DFT results

| Crystal | Space group | System | Functional | Ionisation energy [eV] | measured |
|---|---|---|---|---|---|
| (1 0 0) GdFeO3-type bismuth manganese trioxide surface | - | 8.4 Å thin film | DFT (PBEsol) | 4.8 | - |
| CdS | Pmmn | (010) surface, 19.1 Å film | TASK | 6.2 | CdS (P63mc): ionisation energy 7.26 eV (photoemission) |
| (1 1 0) orthorhombic MgZr3Pt2PdAl2 surface | Amm2 | 3.5 Å thin film | DFT (PBEsol) | 3.8 | - |
| (11-20) trigonal CsAgSnCl6 surface | P312 | 13.6 Å thin film | hybrid DFT (HSE06) | 7.4 | - |
| (1 0 0) monoclinic InGa2Al3P6 surface | C2 | 11.7 Å thin film | DFT (LDA) | 5.7 | - |
| Ba2Zr3O8 | C2/m | (110) surface, 5.7 Å film | DFT (r2SCAN) | 5.2 | - |
| monoclinic lanthanum dititanate (La2Ti2O7) | C2/m | (1 1 0) surface, 11.6 Å thin film | DFT (PBEsol) | 6.1 | - |
| (0 1 0) monoclinic MgSn5Te6 surface | C2/m | 19.8 Å thin film | HISS | 4.9 | - |
| monoclinic SnPt2S2Se4 | C2/m | sheet, number of layers: 1 | rVV10 | 6.0 | - |
| (1 0 0) monoclinic MgZn5O6 surface | C2/m | 19.1 Å thin film | EV93 | 4.3 | - |
| (0 1 0) monoclinic MgCu2SiSe3Te surface | Cm | 12.2 Å thin film | DFT (PBEsol) | 5.5 | - |
| (1 1 0) cubic potassium germanium fluoride surface | - | 11.6 Å thin film | GAM | 8.5 | - |